Hg$_4$AuPt$_{19}$P$_4$ (I4/mmm) by rev-vdW-DF2 => density of states within about 0.4 eV of the Fermi level 0.419 states/eV per atom
C15 V$_2$Ta, Ti$_{Ta}$ defect, 1 in 8 by SevenNet-0 (machine-learned potential) => substitution energy 0.3 eV
Sn$_2$Zr$_2$S$_7$Se (Cm), neutral Sn$_{i}$ defect, 24-atom cell, from the pure elements by DFT (LDA) (remark: doubtful: it includes the strain energy of another functional's geometry) => formation energy -1.3 eV
Ba2NaOsO6 (Fm-3m), Zr substituting for Ba, 1 in 8 by DFT-PBE => substitution energy -0.9 eV
FeCl$_3$, 2D sheet by DFT-r2SCAN (remark: not the ground state) => mean in-plane Young's modulus of the sheet 28.30 N/m, largest spin moment on one atom 3.994 μB
TiAlN2 (P3m1) by PET-OMat-S (machine-learned potential) => bulk modulus 191 GPa
(11$\bar{2}$0) Al$_2$CS surface (R3m), 6.9 Å film by DFT (LDA) => electron affinity 3.9 eV
awaruite (FeNi$_3$), (111) surface, 6.1 Å film by vdW-DF-cx (remark: doubtful: it includes the strain energy of another functional's geometry) => surface energy 2.9 J/m2
Al$_3$In$_2$Sb$_5$ (Cm), Ge$_{In}$ defect (site 1 of 2), 1 in 6 by DFT-PBE => lattice constant a 7.808 Å, lattice constant b 4.495 Å, lattice constant c 18.67 Å, mean distance from the doped site to its 4 nearest neighbours 2.755 Å, change in volume per atom -0.445 %
(100) Mn$_2$CaGe$_2$ surface (I4/mmm), 7.9 Å film by DFT-PBE (remark: doubtful: it includes the strain energy of another functional's geometry) => surface energy 1.5 J/m2
In2AlP2Sb (P-3m1), neutral Al vacancy, 24-atom cell, from the pure elements by DFT-PBEsol => formation energy 2.1 eV
(110) HP3-SiS$_2$ surface, 6.0 Å film by HSE06@PBE => computed smallest direct gap 3.371 eV
CeZrO2S2 (R3m), sheet, 1 layer by DFT (LDA) => formation energy -2.7 eV/atom
(110) cubic AlSb surface, 17.4 Å film by DFT-HSE06 => electron affinity 4.0 eV; vs experiment: electron affinity 3.6 eV ((110) face, photoelectric threshold minus the band gap)
Cd4HgSSe4 (R3m), (11-20) surface, 6.4 Å film by DFT-PBEsol => mean distance to the nearest neighbour 2.561 Å, distance between the film's outermost nuclei 4.768 Å, shortest distance between two atoms 2.463 Å
3C-GaP by PET-OMat-S (machine-learned potential) => shear modulus (Hill average) 49.82 GPa, Young's modulus (Hill average) 122.4 GPa, elastic constant C11 122.1 GPa, elastic constant C12 51.43 GPa, elastic constant C44 62.73 GPa, Poisson's ratio (Hill average) 0.228; vs experiment: shear modulus 56 GPa (polycrystal, 298 K), Young's modulus 140 GPa, C11 143.9 GPa (zinc blende), C12 62.5 GPa (cubic, single crystal), C44 70.3 GPa (zincblende, 300 K), Poisson's ratio 0.31 (single crystal)